| Crystal | Symmetry | Case | Method | Result | measured |
|---|---|---|---|---|---|
| Sc4In3N7 | R-3m | R-3m order with 29% unlike pairs | PET-MAD-S 1.6 (machine-learned potential) | V/N 11.8 Å³ per atom | - |
| FeIr3PtNi3 | P-4m2 | - | PET-OMat-S (machine-learned potential) | frequency of the lowest Γ-point optical mode (negative values denote imaginary frequencies) 97.01 cm⁻¹ | - |
| Au2PbSn2Zn | R3m, #160 | - | MACE-MPA-0 (machine-learned potential) | elastic stiffness c44 8.84 GPa | - |
| SnZrO3 | Pm-3m | on the lattice of PbZrO3 | PBEsol | effective mass of electrons 0.24 m0 | - |
| Y3In2Al2GaN8 | Cm | +2.4% uniaxial strain along [100] | r²SCAN | computed electronic band gap 1.72 eV | - |
| S6Sn2Zr | - | sheet | r2SCAN+rVV10 | hole eff. mass (directional harmonic avg.) 0.394 m0 | - |
| GaAl2AsSb2 | Imm2 | at 6 GPa | MACE-MPA-0 (machine-learned potential) | frequency of the lowest Γ-point optical mode (negative values denote imaginary frequencies) 63.39 cm⁻¹ | - |
| cubic AlLaO3 | Pm-3m | - | LDA | V/N 10.5 Å³ per atom | volume = 11.08 Å³/atom (diffraction) |